First-principles data

According to r2SCAN meta-GGA, chalcopyrite AgGaS2 (+0.75% uniaxial strain along [001]) (remark: without LO-TO splitting) has an ω_max(Γ) of 357 cm⁻¹. Experiment gives unstrained AgGaS2 (I-42d) a highest zone-centre phonon of 368.3 cm⁻¹ (E(TO) mode).